{"formula": "A15 Mo3Al", "sg": "Pm-3n", "xc": "HISS", "theoretical energy gap [eV]": 0.00, "experiment": "band gap = 0 eV (A15, a metal, no gap)"}
{"formula": "ordered Ga0.5Al1.5PBi", "sg": "R3m", "case": "(0001) biaxial strain, ε = -0.75%", "xc": "DFT (PBEsol)", "theoretical energy gap [eV]": 0.00}
{"formula": "CsCaCO3F", "sg": "P-6m2", "xc": "HSE06 hybrid DFT", "E_form [eV/atom]": -2.47}
{"formula": "TaW2Si2C5", "sg": "P3m1", "xc": "SevenNet-l3i5 (machine-learned potential)", "volume per atom [A^3/atom]": 12.2}
{"formula": "SnTi", "sg": "P63/mmc", "case": "lattice parameters set to TiGe values", "xc": "DFT (PBEsol)", "DOS within ~0.2 eV of E_F [states/eV per atom]": 0.745, "average electron speed at the Fermi level [10⁵ m/s]": 2.749}
{"formula": "ordered Nb0.5Ta1.5Ru", "sg": "Amm2", "xc": "DFT-LDA", "remark": "doubtful: it includes the strain energy of another functional's geometry", "enthalpy of mixing ΔH_mix from the Cmmm end members NbTa5 and NbRu5 [meV per atom]": -238.5}
{"formula": "chlorargyrite (silver(I) chloride)", "xc": "HSE06 hybrid DFT", "theoretical energy gap [eV]": 2.41, "experiment": "band gap = 3.2 eV (indirect)"}
{"formula": "chalcopyrite silver gallium telluride", "case": "uniaxially strained by -2.25% along [110]", "xc": "MACE-MPA-0 (machine-learned potential)", "volume per atom [A^3/atom]": 31.5, "experiment": "unstrained AgGaTe2 (I-42d): volume = 29.51 Å³/atom (diffraction)"}
{"formula": "CuMnP4", "sg": "P2/m", "xc": "PBEsol+SOC", "DOS within ~0.2 eV of E_F [states/eV per atom]": 0.369}
{"formula": "GaAgZr", "sg": "I4mm", "xc": "DFT-LDA", "E_form [eV/atom]": -0.34}
{"formula": "hexagonal palladium monotelluride", "case": "uniaxially strained by -0.75% along [0001]", "xc": "DFT-LDA", "DOS within ~0.2 eV of E_F [states/eV per atom]": 0.523}
{"formula": "BaGeN2", "sg": "P4/nmm", "xc": "r2SCAN meta-GGA", "theoretical energy gap [eV]": 0.00}
{"formula": "Sn2AgNi5", "sg": "Amm2", "xc": "DFT (PBEsol)", "bulk resistivity at room temperature [μΩ cm]": 11.5}
{"formula": "SnSr3O4", "sg": "Amm2", "xc": "r2SCAN+rVV10", "theoretical minimum vertical band gap [eV]": 2.526}
{"formula": "GaSc2Y3N6", "sg": "Cmmm", "xc": "PET-OMAD-S (machine-learned potential)", "isotropic shear modulus μ (Hill approximation) [GPa]": 120.3, "Hill Young's modulus E_H [GPa]": 291.3, "Poisson's ratio ν_H in the Hill approximation": 0.211, "polycrystalline longitudinal sound velocity [km s⁻¹]": 7.682, "transverse elastic wave velocity in the polycrystal [km s⁻¹]": 4.650, "Debye temperature (elastic) [K]": 656.0}
{"formula": "Pd5TiP", "sg": "P4/mmm", "xc": "HISS", "DOS within ~0.2 eV of E_F [states/eV per atom]": 0.377}